Computed values

PBEsol run on rhombohedral InAlO₃ (R3c), -2% biaxial strain in the (0001) plane finished: cell volume per atom = 10.0 Å3/atom
PBE+D3(BJ) run on monoclinic ordered GeS₀.₂₅Se₁.₇₅ (C2), +1% biaxial strain in the (010) plane (remark: doubtful: it relaxed to a cell whose proportions differ from the given one's by over 8%) finished: cell volume per atom = 26.4 Å3/atom
PET-OMat-S (machine-learned potential) run on cubic SnS₂ (Fd3̄m), +0.75% biaxial strain in the (001) plane finished: cell volume per atom = 24.4 Å3/atom
PET-OMAD-S (machine-learned potential) run on Ba2SnTiO6 (Pmm2), at 3 GPa finished: cell volume per atom = 13.1 Å3/atom
SevenNet-l3i5 (machine-learned potential) run on rutile-type CoF₂ finished: cell volume per atom = 12.1 Å3/atom [observed: volume 11.69 Å³/atom (diffraction)]
PBE run on rhombohedral ordered AlAs₀.₅Sb₀.₅ (R3m), +1.5% biaxial strain in the (0001) plane finished: cell volume per atom = 27.4 Å3/atom
PBEsol run on Co2NiSi6 (P-3m1) finished: cell volume per atom = 12.6 Å3/atom
PET-OMat-S (machine-learned potential) run on orthorhombic ordered Sn₀.₅Si₀.₅O₂ (Pmn2₁), +0.5% biaxial strain in the (001) plane finished: cell volume per atom = 10.3 Å3/atom
PET-OMAD-S (machine-learned potential) run on rhombohedral Ga₁₃Ge₂ (R3̄m) finished: cell volume per atom = 23.3 Å3/atom
MACE-MPA-0 (machine-learned potential) run on orthorhombic ordered Hf₀.₂₅Zr₀.₇₅Se₂ (Pmmm) (remark: doubtful: it relaxed to a cell whose proportions differ from the given one's by over 8%) finished: cell volume per atom = 23.3 Å3/atom
PBEsol run on cubic Rb₂InCuCl₆ (Fm3̄m) finished: cell volume per atom = 25.0 Å3/atom
PBE run on TiRuO4 (P21/c), +3% biaxial strain in the (010) plane finished: cell volume per atom = 10.1 Å3/atom
LDA run on alpha-Bi₂Se₃ finished: cell volume per atom = 27.2 Å3/atom [observed: volume 28.38 Å³/atom (diffraction)]
r2SCAN run on hexagonal BiP (P6̄m2) finished: cell volume per atom = 24.9 Å3/atom
PBE run on rhombohedral TlInV₂O₆ (R3̄), R-3 order with 100% unlike pairs finished: cell volume per atom = 24.8 Å3/atom
PET-OMat-S (machine-learned potential) run on Si3N2P2 (P21/m) finished: cell volume per atom = 14.9 Å3/atom
PET-MAD-S 1.6 (machine-learned potential) run on trigonal Sn₂GeTe₃ (P3̄m1), -1% uniaxial strain along [0001] finished: cell volume per atom = 30.4 Å3/atom
rigid-ion Morse (force field) run on SnSi2O6 (C2), -1.2% biaxial strain in the (100) plane finished: cell volume per atom = 14.5 Å3/atom
PET-OMat-S (machine-learned potential) run on ilmenite-type MgSnO₃ (R3̄) finished: cell volume per atom = 11.7 Å3/atom
PET-OMat-S (machine-learned potential) run on rhombohedral NaLiTaNbO₆ (R3) finished: cell volume per atom = 11.9 Å3/atom
PET-MAD-S 1.6 (machine-learned potential) run on ReMoO6 (Cmmm) finished: cell volume per atom = 14.6 Å3/atom
PBEsol run on hexagonal ScNbAs₂ (P6̄m2), at 7.5 GPa finished: cell volume per atom = 17.6 Å3/atom
SevenNet-0 (machine-learned potential) run on rhombohedral Li₂NbOsO₆ (R3), +1.2% biaxial strain in the (0001) plane finished: cell volume per atom = 10.9 Å3/atom
PBE run on Si3C2Ge (P3m1) finished: cell volume per atom = 13.2 Å3/atom